formula, space group, case, functional, remark, result, observed
GaZn8Mg3, Cm, "neutral Zn monovacancy (VZn) (site 2 of 6), 36-atom cell", HSEsol, -, density of states within about 0.4 eV of the Fermi level 0.256 states/eV per atom, -
Sn3ZnTi12, Im-3m, -, HSE06, -, density of states within about 0.4 eV of the Fermi level 0.873 states/eV per atom, -
SnPtMg4, R-3m, "In incorporated on the Mg sublattice (InMg) (10-fold site), 2.08% In", r²SCAN+SOC, "doubtful: the k-mesh, or the interpolation on it, may be too coarse", density of states within about 0.4 eV of the Fermi level 0.370 states/eV per atom, -
Zn3Cd2S3Se2, Immm, -, PBEsol, -, density of states within about 0.4 eV of the Fermi level 0.222 states/eV per atom, -
Cu3SrGe2, P6_3/mmc, "Li incorporated on the Cu sublattice (LiCu) (7-fold site), 1 in 18", r2SCAN, -, density of states within about 0.4 eV of the Fermi level 0.379 states/eV per atom, -
tetragonal V2ZnO4, -, "Ga incorporated on the vanadium sublattice (Ga_V), 1 in 8", r2SCAN, -, density of states within about 0.4 eV of the Fermi level 0.179 states/eV per atom; spin polarisation near the Fermi level 22.12 %; net spin moment of the cell 2 μB; largest spin moment on one atom 1.564 μB, -
CoRhSr2Si2, P-4m2, "neutral Sr monovacancy (VSr), 24-atom cell", HSE06, -, density of states within about 0.4 eV of the Fermi level 0.427 states/eV per atom, -
Al3Au2Y, P6/mmm, "neutral Al monovacancy (VAl), 54-atom cell", vdW-DF2, -, density of states within about 0.4 eV of the Fermi level 0.315 states/eV per atom, -
SnGa2Fe4Ge, I4/mmm, -, PBEsol, -, density of states within about 0.4 eV of the Fermi level 0.971 states/eV per atom; spin polarisation near the Fermi level -20.65 %; largest spin moment on one atom 0.400 μB; energy of mixing from Fe4Ga3Ge and Fe4Sn3Ge in the P4/mmm structure 7.993 meV/atom, -
TiAl2, I4/mmm, "neutral Ti vacancy, 27-atom cell", r2SCAN, -, density of states within about 0.4 eV of the Fermi level 0.607 states/eV per atom, -
Ti2La5O12, C2/m, "neutral La monovacancy (VLa) (site 2 of 3), 38-atom cell", PBEsol, -, density of states within about 0.4 eV of the Fermi level 0.897 states/eV per atom, -
BiNiIn, F-43m, "Pt incorporated on the Ni sublattice (PtNi), 1 in 8", TM, -, density of states within about 0.4 eV of the Fermi level 0.463 states/eV per atom, -
Zn2AgSr3Ba3, P31m, -, r2SCAN, -, density of states within about 0.4 eV of the Fermi level 1.174 states/eV per atom, -
Ni3CuAl2, P4/mmm, "neutral Ni vacancy (next to 8 Al and 6 Ni), 24-atom cell", SCAN+rVV10, "doubtful: the average over energy may be far from the value at the Fermi level itself, and can even change the other way", density of states within about 0.4 eV of the Fermi level 0.439 states/eV per atom, -
Ti6CN, P-31c, -, HSEsol, -, density of states within about 0.4 eV of the Fermi level 0.552 states/eV per atom, -
La2ScIr4Sb3, C222, "Cu substituting for Ir (site 1 of 3), 1 in 12", r2SCAN, -, density of states within about 0.4 eV of the Fermi level 0.565 states/eV per atom, -
In8TeSeS2, Cm, -, r2SCAN, -, density of states within about 0.4 eV of the Fermi level 0.262 states/eV per atom; energy of mixing from In4TeS and In4SeS in the C2/m structure 2.822 meV/atom, -
Hf2MgC, P6_3/mmc, "neutral Mg monovacancy (VMg), 32-atom cell", TM, -, density of states within about 0.4 eV of the Fermi level 0.639 states/eV per atom, -
Cu2YBaGe2, P-3m1, "neutral Y monovacancy (VY), 24-atom cell", PBEsol, -, density of states within about 0.4 eV of the Fermi level 0.473 states/eV per atom, -
Ta8W, I4/mmm, "neutral N interstitial, 27-atom cell", r2SCAN, -, density of states within about 0.4 eV of the Fermi level 0.977 states/eV per atom, -
Nb2Co5Ir, I4/mmm, -, PBEsol, -, density of states within about 0.4 eV of the Fermi level 0.984 states/eV per atom; highest zone-centre vibration of the computed cell 277.9 cm⁻¹; energy of mixing from NbIr3 and NbCo3 in the Pm-3m structure 15.54 meV/atom, -
GaCu2Ti3, P4/mmm, -, MS-PBEl, -, density of states within about 0.4 eV of the Fermi level 0.990 states/eV per atom, -
Al3Pd2Ba, Cmcm, "Ag incorporated on the Pd sublattice (AgPd), 1 in 8", mBEEF, -, density of states within about 0.4 eV of the Fermi level 0.412 states/eV per atom, -
CoRuTa2Si2, R-3m, "neutral H interstitial defect (H_i), 24-atom cell", PBEsol, -, density of states within about 0.4 eV of the Fermi level 0.653 states/eV per atom, -
Pd2Te3, R-3c, "I incorporated on the Te sublattice (ITe), 1 in 18", HSE12s, -, density of states within about 0.4 eV of the Fermi level 0.441 states/eV per atom, -
A15 V3Ge, -, "In incorporated on the vanadium sublattice (In_V), 1 in 24", HSE06, -, density of states within about 0.4 eV of the Fermi level 0.581 states/eV per atom, -
IrPdGe2, Pmn21, -, rev-vdW-DF2, -, density of states within about 0.4 eV of the Fermi level 0.242 states/eV per atom, -
TaHf4C3N2, Cm, "neutral N monovacancy (VN) (next to 4 Hf and 2 Ta), 30-atom cell", r2SCAN, -, density of states within about 0.4 eV of the Fermi level 0.246 states/eV per atom, -
Sn3Ga3Ag2, C222, -, HSEsol, doubtful: it relaxed to a cell whose proportions differ from the given one's by over 8%, density of states within about 0.4 eV of the Fermi level 0.332 states/eV per atom, -
B2 AgY, -, -, PBEsol, -, density of states within about 0.4 eV of the Fermi level 0.833 states/eV per atom, -
HgRh3PdLa, R3m, -, LDA (VWN), -, density of states within about 0.4 eV of the Fermi level 1.206 states/eV per atom, -
AlFe2B2, Cmmm, -, PBEsol+SOC, -, "density of states within about 0.4 eV of the Fermi level 0.497 states/eV per atom; largest spin moment on one atom 1.205 μB; largest orbital moment on one atom, in size 0.005 μB", "ordered moment 1 μB (orthorhombic AlFe2B2 type, powder, for Fe, magnetometry)"